Calculated properties

Compound & Space group & Method & Remark & Result & lab value \\
\hline
příbramite (CuSbSe2) & Pnma & HSE06 & - & calculated smallest direct gap 1.28 eV; calculated band-gap energy (incl. SOC) 1.17 eV & optical gap 1.05 eV \\
2H-CuAlO₂ & - & PBEsol & - & calculated smallest direct gap 2.49 eV & - \\
NaNd₃MnTi₃O₁₂ & P1 & HSE06 & 4f levels left out & calculated smallest direct gap 2.43 eV & - \\
AgZnPO₄ & P2₁/c & HSE06 & - & calculated smallest direct gap 3.67 eV & - \\
Cu₂ZnSiTe₂S₂ & Fmm2 & r2SCAN & - & calculated smallest direct gap 0.42 eV & - \\
NaAlSe₂ & I4/mcm & HSE06 & - & calculated smallest direct gap 3.62 eV; calculated band-gap energy (incl. SOC) 3.30 eV & - \\
TbZn₃P₃ & P6₃/mmc & HSE06 & 4f levels left out & calculated smallest direct gap 1.91 eV; calculated band-gap energy (incl. SOC) 0.69 eV & - \\
Ag₂GaAlS₄ & I4̄ & HSE06 & - & calculated smallest direct gap 2.70 eV; calculated band-gap energy (incl. SOC) 2.69 eV; crystal density 4.24 g cm⁻³; energy above the convex hull of competing phases 1 meV per atom & - \\
Ba₂MgSi₂O₇ & C2/c & HSE06 & - & calculated smallest direct gap 6.40 eV; calculated band-gap energy (incl. SOC) 6.25 eV & Ba2MgSi2O7 (phase not stated): band gap 7.44 eV (approximate, host of Eu-doped phosphor, photoluminescence excitation) \\
Ba₂CuScO₄ & P4/mmm & HSE06 & - & calculated smallest direct gap 3.53 eV; calculated band-gap energy (incl. SOC) 3.40 eV & - \\
zircon-type CeSiO₄ & - & HSEsol & - & calculated smallest direct gap 3.49 eV; calculated band-gap energy (incl. SOC) 3.34 eV; crystal density 5.24 g cm⁻³; energy above the convex hull of competing phases 23 meV per atom & - \\
Mg₃CdTe₄ & P4̄3m & r2SCANh & - & calculated smallest direct gap 2.92 eV; crystal density 4.25 g cm⁻³; energy above the convex hull of competing phases 2 meV per atom & Mg3CdTe4 (alloy, F-43m): band gap 2.8 eV (film) \\
pyroxene CaZnGe₂O₆ & - & HSE06 & - & calculated smallest direct gap 4.65 eV; calculated band-gap energy (incl. SOC) 4.51 eV & - \\
TbMg₄O(BO₃)₃ & Cm & HSE06 & 4f levels left out & calculated smallest direct gap 5.89 eV & - \\
Sc3AlO6 & R-3 & HSE06 & - & calculated smallest direct gap 6.36 eV & - \\
Hg₃BeSe₄ & I4̄2m & HSE06+D3 & - & calculated smallest direct gap 0.89 eV; calculated band-gap energy (incl. SOC) 0.76 eV; crystal density 7.85 g cm⁻³; energy above the convex hull of competing phases 21 meV per atom & - \\